Rh2IrVY2 in C2/m, monoclinic; HSE06 hybrid DFT; calculated band gap 0.00 eV
RbO2(010) slab in C2/c, monoclinic, 6.8 Å thick film; DFT-LDA (remark: doubtful: it includes the strain energy of another functional's geometry); γ_surf 0.33 J m⁻²
M-TaYO4, Mn-on-Ta substitution (Mn(Ta)), 1 in every 4 substituted; GW (G0W0 from r²SCAN); calculated widest band gap in the vicinity of the Fermi level 2.946 eV; calculated E_gap (HOMO-LUMO) 2.946 eV [lab value: undoped TaYO4 (C2/c): band gap 5.0 eV (transmittance)]
WP2 in C2/m, monoclinic, Sb-on-W substitution (Sb(W)), 1 in every 12 substituted; r2SCAN meta-GGA; cell parameter a 8.584 Å; lattice parameter b 3.335 Å; lattice parameter c 7.370 Å; doped-site bond distance d_avg, averaged over the 11 nearest neighbours 2.904 Å; volume change per atom 3.779 %
BaAuGa2, (001) film, about 14 Å thick (on the ordered crystal's own axes), with In for the outermost Ga; DFT (PBEsol); ⟨d_NN⟩ 2.833 Å; vertical height h between the lowest and highest atoms 13.80 Å; nearest-neighbour distance from a substitution site to the rest of the slab 2.810 Å
CdSiAs2 in P-4m2, tetragonal, neutral Cd antisite on the As site (Cd(As)), supercell size: 32 atoms, reference: pure elements; r²SCAN+SOC (remark: doubtful: it includes the strain energy of another functional's geometry); defect formation enthalpy ΔH_f 1.18 eV
ordered Sn0.2Si0.8 in Imm2, orthorhombic, Sb-on-Sn substitution (Sb(Sn)), 1 in every 10 substituted; r2SCAN meta-GGA; energy of substitution 0.62 eV
La2Au4AgGe3 in P-4m2; r2SCAN meta-GGA; cell parameter a 4.447 Å; lattice parameter c 10.78 Å
HfTi2Ga2 in P4/mbm; OFR2; N(E) within ~0.4 eV of E_F 0.976 states/eV per atom
D019 PtCo3(0001) slab, 6.1 Å thick film; r²SCAN+rVV10 (remark: doubtful); N(E) within ~0.2 eV of E_F 0.503 states/eV per atom; spin polarization P close to the Fermi level -65.88 %
HfZr2TiSi8 in Amm2, Ta substituting for Zr, 1 in 8; r2SCAN meta-GGA; cell parameter a 7.266 Å; lattice parameter b 3.631 Å; lattice parameter c 14.42 Å; doped-site bond distance d_avg, averaged over the 10 nearest neighbours 2.767 Å; volume change per atom -0.918 %
RuZr in Cmcm, orthorhombic; HSE06 hybrid DFT; enthalpy of formation -0.71 eV/atom [lab value: RuZr (Pm-3m): formation enthalpy -137 kJ/mol (calorimetry)]
YScAlInN4 in P2/m; PET-OMat-S+D3(BJ) (machine-learned potential); S-wave velocity of the polycrystalline material 4.281 km/s; θ_D from the mean sound velocity 626.0 K
CsCl2(100) slab in I4/mmm, tetragonal, 9.4 Å thick film; DFT (PBEsol); conduction band minimum below the vacuum level 4.02 eV
α-TeO2 in P41212, tetragonal, Co-on-Te substitution (Co(Te)), 1 in every 8 substituted; DFT (PBEsol); net spin magnetic moment per cell 3 μ_B; largest atomic spin magnetic moment 1.910 μ_B
MnC4N6 in P42/mnm, O substituting for N (next to 1 C), 1 in 24; r2SCAN meta-GGA (remark: not the ground state; doubtful: the cell isn't fully relaxed); net spin magnetic moment per cell 21 μ_B; largest atomic spin magnetic moment 4.365 μ_B
tetragonal TiSrO3, Ba-on-Ti substitution (Ba(Ti)), 1 in every 8 substituted; optB88-vdW (remark: doubtful: it includes the strain energy of another functional's geometry); energy of substitution 10.11 eV
CuCoF6 in R-3, rhombohedral, Ni-on-Co substitution (Ni(Co)), 1 in every 4 substituted; DFT (PBEsol) (remark: doubtful); N(E) within ~0.4 eV of E_F 0.601 states/eV per atom; spin polarization P close to the Fermi level -32.63 %; net spin magnetic moment per cell 5.832 μ_B; largest atomic spin magnetic moment 2.541 μ_B
WV6Si in Pm-3, cubic, Mo-on-vanadium substitution (Mo(V)), 1 in every 24 substituted; HSE12; N(E) within ~0.4 eV of E_F 0.484 states/eV per atom
SnGe2STe2 in Pm, monoclinic; optPBE-vdW; calculated widest band gap in the vicinity of the Fermi level 0.860 eV; calculated E_gap (HOMO-LUMO) 0.860 eV
AgK2Fr3SbP in R3m, rhombohedral; DFT (PBEsol); Hill-averaged shear modulus G_H 7.77 GPa; polycrystalline Young's modulus (Hill) 20.27 GPa; highest phonon frequency at q = 0 for the cell used in the calculation 284.3 cm^-1; excess enthalpy over a mechanical mixture of R-3m Fr3K2AgSb2 and R-3m Fr3K2AgP2 0.687 meV/atom; Poisson's ratio from the Hill-averaged bulk and shear moduli 0.304; polycrystalline longitudinal sound velocity 2.242 km/s
CuPt6Fe in Fm-3m, cubic, neutral Fe vacancy (V(Fe)), 32-atom supercell; DFT (PBEsol) (remark: not the ground state; doubtful); net spin magnetic moment per cell 10.88 μ_B
Pt3Ni5GeSi3 in Pm; r²SCAN+SOC; N(E) within ~0.4 eV of E_F 0.228 states/eV per atom
NbWS3Te in Pm, neutral W vacancy, 36-atom cell; r²SCAN+D3(BJ); N(E) within ~0.4 eV of E_F 0.444 states/eV per atom
Ni5Ir3Si8 in Cm, monoclinic; DFT (PBEsol); N(E) within ~0.4 eV of E_F 0.234 states/eV per atom
CsTiSeS2 in P-1, (100) surface, 10.8 Å film; HSE06 hybrid DFT; calculated lowest direct bandgap 1.957 eV
Ge2BiInTe5 in P3m1, trigonal, neutral Ge antisite on the In site (Ge(In)), supercell size: 36 atoms, reference: pure elements; HSE06 hybrid DFT (remark: doubtful: it includes the strain energy of another functional's geometry); defect formation enthalpy ΔH_f 0.32 eV
chalcopyrite AlAgS2 in I-42d, tetragonal, Hg-on-Al substitution (Hg(Al)), 1 in every 8 substituted; r2SCAN meta-GGA; net spin magnetic moment per cell 0.930 μ_B; largest atomic spin magnetic moment 0.074 μ_B
ordered MoS0.5Se0.25Te1.25 in P3m1, trigonal, neutral Mo vacancy (V(Mo)) (site 2 of 4), 36-atom supercell; DFT-LDA; calculated E_gap (HOMO-LUMO) 0.000 eV
Ga4CaO7 in C2/c, monoclinic, C-on-O substitution (C(O)) (site 2 of 4), with 7.14% carbon; DFT-LDA; net spin magnetic moment per cell 2 μ_B; largest atomic spin magnetic moment 0.534 μ_B
Pd4Ni2Ge2Si in Amm2, Au substituting for Pd (site 1 of 3), 1 in 16; HSE06 hybrid DFT; N(E) within ~0.4 eV of E_F 0.166 states/eV per atom
In2Ti5 in C2/m, monoclinic, neutral H interstitial (H(i)), 28-atom supercell; r²SCAN+D3(BJ)-ATM+SOC; N(E) within ~0.4 eV of E_F 0.968 states/eV per atom